DFT results

According to SCAN, trigonal HfGeSi₄C₆ in P3m1, trigonal ((1+1) SL) has a cell volume per atom of 11.4 Å³/atom.

At the DFT-r2SCAN level, cubic BaSrHfSnO₆ in F-43m, cubic ((1+1) SL) shows a formation energy per atom of -3.13 eV per atom.

According to DFT-r2SCAN, AlAg in Pmma (3 + 3 superlattice) has a mass density of 6.800 g/cc, a mean nearest-neighbour (NN) spacing of 2.715 Å, an a-axis length of 9.385 Å, a lattice parameter b of 8.306 Å, a length of lattice vector c of 5.070 Å and a mean interatomic distance between silver and its 12 nearest neighbouring atoms of 2.877 Å.

At the PET-MAD-S 1.6 (machine-learned potential) level, hexagonal LiCuF₂ in P6₃/mmc, hexagonal shows a cell volume per atom of 9.4 Å³/atom.

At the DFT (LDA) level, trigonal LiInAu₂B₄C₄ in P-3m1, trigonal ((1+1) SL) (remark: doubtful: it includes the strain energy of another functional's geometry) shows a formation energy per atom of 0.32 eV per atom.

At the DFT-PBE level, hexagonal HfGe in P6₃/mmc, hexagonal shows a formation energy per atom of -0.48 eV per atom.

According to GW (G0W0 from PBE), wurtzite AlN in P63mc has a theoretical band gap of 5.78 eV. When AlN (P63mc) is measured, the band gap is 6.02 eV (wurtzite, 298 K).

According to DFT (LDA), hexagonal MoN in P6₃/mmc, hexagonal has a formation energy per atom of -0.84 eV per atom. Experimentally, MoN (phase not stated) has a formation enthalpy of -17 kcal/mol, or -0.369 eV/atom.

According to DFT-PBEsol, rhombohedral BiScO₃ in R3m, rhombohedral has a hole eff. mass (directional harmonic avg.) of 1.633 mₑ.

At the DFT-HSE06 level, a sheet of BP shows an IP of 5.41 eV.

At the DFT-r2SCAN level, trigonal ordered In₀.₅Al₀.₅Sb in P3m1, trigonal shows a mass density of 4.958 g/cc, a mean nearest-neighbour (NN) spacing of 2.720 Å, an a-axis length of 4.486 Å, a length of lattice vector c of 7.404 Å and a mean interatomic distance between antimony and its 4 nearest neighbouring atoms of 2.758 Å.

According to AM05, rhombohedral Ca₃La₃Pb₂ in R-3m, rhombohedral ((2+2) SL) (remark: doubtful: it includes the strain energy of another functional's geometry) has a formation energy per atom of -0.36 eV per atom.

At the HSEsol level, tetragonal LaScAl₂O₆ in P4/mmm, tetragonal ((2+2) SL) shows a theoretical band gap of 3.13 eV.

According to WC, MnNi3Al2Zn2 in P4/mmm (4 + 4 superlattice) has a net magnetic moment μ of 0.29 μB per atom.

According to RPBE, cubic RbCl in Pm-3m, cubic has a speed of sound (longitudinal, polycrystalline) of 2.876 km s⁻¹, an aggregate shear-wave velocity VS of 1.528 km s⁻¹ and a θD from elastic constants of 155.4 K. In experiments on RbCl (NaCl structure, Fm-3m), the longitudinal speed of sound is 3.093 km/s (polycrystal, derived from elastic constants and density, VRH average) and the Debye temperature is 168.8 K (from elastic constants, near 0 K). In experiments on RbCl (rock salt, Fm-3m), the transverse speed of sound is 1.643 km/s (295 K, Hill average from single-crystal stiffnesses, ultrasonic pulse).

According to MACE-MPA-0 (machine-learned potential), orthorhombic La₃Sc in Imm2, orthorhombic has a cell volume per atom of 33.8 Å³/atom.

According to DFT-PBEsol, zinc-blende GaSb in F-43m has an isotropic shear modulus μ (Hill approximation) of 29.85 GPa, an aggregate Young's modulus Y (VRH) of 74.92 GPa, an elastic constant C11 of 78.94 GPa, an elastic constant C12 of 36.98 GPa, an elastic constant C44 of 37.81 GPa and a ν (Hill average) of 0.255. In experiments on it, the shear modulus is 34 GPa (polycrystal, 298 K), the Young's modulus is 76 GPa (cubic, 298 K), the C11 is 88.3 GPa (zincblende, 300 K), the C12 is 41.2 GPa (302 K, ultrasonic pulse-echo), the C44 is 43.16 GPa (298 K, ultrasonic wave velocities) and the Poisson's ratio is 0.248 (isotropic average of measured elastic constants).

At the DFT-PBE level, Zr2GeSiO8 in I-4 shows an effective mass of electrons of 1.58 mₑ.

According to DFT-PBEsol, Cd2MgZnS2Se2 in P3m1 (3 + 3 superlattice) has a hole eff. mass (directional harmonic avg.) of 0.395 mₑ.

At the PET-OMAD-S (machine-learned potential) level, A15 Ta₃Sn shows a formation energy per atom of -0.09 eV per atom.

At the DFT-PBEsol level, tetragonal ordered Ba₀.₅Sr₀.₅TiO₃ in P4/mmm, tetragonal ((1+1) SL) (remark: doubtful) shows a hole eff. mass (directional harmonic avg.) of 1.134 mₑ.

According to DFT-PBE, LuZr in P-3m1 (4 + 4 superlattice) has an electronic density of states near the Fermi level (within about 0.4 eV) of 1.307 states/eV per atom.

At the DFT-r2SCAN level, Ta2HfNbV2C4 in Pc (2 + 2 superlattice) shows a mass density of 10.64 g/cc, a mean nearest-neighbour (NN) spacing of 2.141 Å, an a-axis length of 7.499 Å, a lattice parameter b of 6.227 Å, a length of lattice vector c of 5.391 Å and a conventional-cell β of 103.8 °.

At the PET-OMat-S (machine-learned potential) level, hexagonal TiVMo₂N₄ in P-6m2, hexagonal ((2+2) SL) shows a formation energy per atom of -0.97 eV per atom.

At the PET-OMAD-S (machine-learned potential) level, a sheet of ordered In₀.₅Ga₀.₅S (remark: doubtful: it includes the strain energy of another functional's geometry) shows a formation energy per atom of -0.56 eV per atom.

According to DFT-PBE, hexagonal InGaO₃ has a hole eff. mass (directional harmonic avg.) of 1.562 mₑ.

At the LDA (VWN) level, Ge2STe in Pmc21 shows a theoretical band gap of 0.83 eV.

According to PET-OMat-S (machine-learned potential), tetragonal Ti₂CoCu in P4/nmm, tetragonal has a formation energy per atom of -0.16 eV per atom.

At the SevenNet-l3i5 (machine-learned potential) level, orthorhombic Ti₂CoRuPt₂Cu₂ in Pmmm, orthorhombic ((1+1) SL) shows a formation energy per atom of -0.47 eV per atom.

At the r2SCAN+D3(BJ) level, monoclinic ordered HfSTe₀.₅Se₀.₅ in P2/m, monoclinic ((2+2) SL) shows a formation energy per atom of -1.56 eV per atom.

According to rev-vdW-DF2, a sheet of PbSe (bilayer, parallel stacking, Pb above a hollow site) (remark: doubtful) has a conduction band minimum below the vacuum level of 6.00 eV.

According to MS2, rhombohedral CoNiSi₂Ge₂ in R-3m, rhombohedral ((2+2) SL) has an electronic density of states near the Fermi level (within about 0.4 eV) of 0.217 states/eV per atom.